Mn2TiO6 (P-31m); r2SCAN; incompressibility: 247 GPa
CoPtO2 (R-3m); r2SCAN+rVV10; incompressibility: 273 GPa
YSc3O6 (Ia-3); r2SCAN; incompressibility: 175 GPa
MnCO3 (P2/c); r2SCAN+U; incompressibility: 108 GPa; vs lab value: MnCO3 (R-3c): bulk modulus = 108 GPa (compression equation of state)
NaSCN (Pnma); r2SCAN; incompressibility: 17 GPa
Fe3GaAl2 (Pmmm); r2SCAN; incompressibility: 137 GPa
Pd4Se (P-421c); r2SCAN; incompressibility: 149 GPa
V7Ge (Pm-3); r2SCAN; incompressibility: 194 GPa
Na2W2O7 (Cmc21); r2SCAN; incompressibility: 88 GPa
L12 Zr3In; r2SCAN; incompressibility: 100 GPa
(NH4)2(H3PO4)(SO4) (Pc); r2SCAN+rVV10; incompressibility: 26 GPa
Ti6ON2 (P-31m); r2SCAN; incompressibility: 193 GPa
monoclinic KCrF3; r2SCAN+U; incompressibility: 55 GPa
Hf2CuN (Cmcm); r2SCAN; incompressibility: 180 GPa
Ru2BeGe (Fm-3m); r2SCAN+rVV10; incompressibility: 253 GPa
Mg6VO8 (Fm-3m); r2SCAN+U; incompressibility: 150 GPa